Calculated properties

We ran RPBE on TaNbC2 in P-6, #174 (remark: doubtful: it includes the strain energy of another functional's geometry) and found that its E_f is -0.12 eV atom⁻¹.

We ran SCAN on CaPbNb2O6 in P4/mmm, #123 (remark: doubtful: it includes the strain energy of another functional's geometry) and found that its E_f is -2.52 eV atom⁻¹.

We ran DFT-LDA on HfWO4 in Cmmm, #65 (remark: doubtful: it includes the strain energy of another functional's geometry) and found that its E_f is -2.86 eV atom⁻¹.

When RbAlH4 in I-4m2, #119 is calculated with PET-OMAD-S (machine-learned potential), the E_f is -0.15 eV atom⁻¹.

We ran r²SCAN+rVV10 on Mo3VS8 in Imm2, #44 (remark: doubtful: it includes the strain energy of another functional's geometry) and found that its E_f is -1.05 eV atom⁻¹.

When Cd2Si2P3I3 in Cm, #8 is calculated with MACE-MPA-0 (machine-learned potential) (remark: doubtful: it includes the strain energy of another functional's geometry), the E_f is -0.11 eV atom⁻¹.

We ran DFT (PBEsol) on GaInO3 in C2/m, #12 and found that its E_f is -1.72 eV atom⁻¹.

We ran DFT-LDA on TiSnS4 in P-3m1, #164 (remark: doubtful: it includes the strain energy of another functional's geometry) and found that its E_f is -0.95 eV atom⁻¹.

We ran LAK on AlB2-type magnesium diboride and found that its E_f is -0.14 eV atom⁻¹. As measured, it has a formation enthalpy of -51.5 kJ/mol, or -0.178 eV/atom (calorimetry).

When KIrMnAs2 in I-4m2, #119 is calculated with DFT (PBE) (remark: doubtful: it includes the strain energy of another functional's geometry), the E_f is -0.40 eV atom⁻¹.

When ScTiN2 in Pmmn, #59 is calculated with PET-MAD-S 1.6 (machine-learned potential), the E_f is -2.12 eV atom⁻¹.

We ran DFT (r2SCAN) on AgCu2Al in F-43m, #216 (remark: doubtful: it includes the strain energy of another functional's geometry) and found that its E_f is -0.05 eV atom⁻¹.